First-principles data

BaMg2SbAs (space group C2/m); DFT-LDA; CBM effective mass: 0.34 m_e
rhombohedral BaTiO3 (space group R3m), -1.5% uniaxial strain along [0001]; GGA-PBEsol (remark: doubtful); CBM effective mass: 0.83 m_e; vs experimental value: BaTiO3 (P4mm): electron mass 6.5 m_e (n-type)
wurtzite AlP; DFT-LDA; CBM effective mass: 0.31 m_e
AlH3 (space group R-3c), P = 10 GPa; GLLB-SC; CBM effective mass: 0.38 m_e
zinc-blende CdSe (space group F-43m), (001) in-plane biaxial strain of -1%; RPBE; CBM effective mass: 0.06 m_e; vs experimental value: CdSe (F-43m): electron mass 0.119 m_e (film, doped, 10.5 nm, 4.2 K, cyclotron resonance)
GaAl3As4 (space group P-43m); DFT-LDA; CBM effective mass: 0.14 m_e
TiSiO4 (space group F-43m); r²SCAN; CBM effective mass: 3.84 m_e
ilmenite-type MgSiO3, P = 6 GPa; GGA-PBE; CBM effective mass: 0.40 m_e
cubic perovskite CsCdF3 (space group Pm-3m), (001) in-plane biaxial strain of -1%; r²SCAN; CBM effective mass: 0.42 m_e
Sr2ZnN2 (space group I4/mmm), under biaxial strain of +2.25% in the (001) plane, other dimensions fixed; RPBE; CBM effective mass: 0.34 m_e
In3P2Sb (space group I-4m2); mBJ; CBM effective mass: 0.08 m_e
rock-salt CaO, (001) in-plane biaxial strain of +3.6%; GGA-PBEsol; CBM effective mass: 0.57 m_e; vs experimental value: unstrained CaO (phase not stated): electron mass 0.5 m_e (700 K, Hall mobility)
BAlN2 (space group R3m); GGA-PBE; CBM effective mass: 0.43 m_e
Cd2SSe (space group P-4m2), uniaxial strain ε = -1% along [001]; GLLB-SC; CBM effective mass: 0.13 m_e
In2SeS (space group R3m); DFT-LDA; CBM effective mass: 0.09 m_e
ZnSiN2 (space group R3m); r2SCAN+D4; CBM effective mass: 0.26 m_e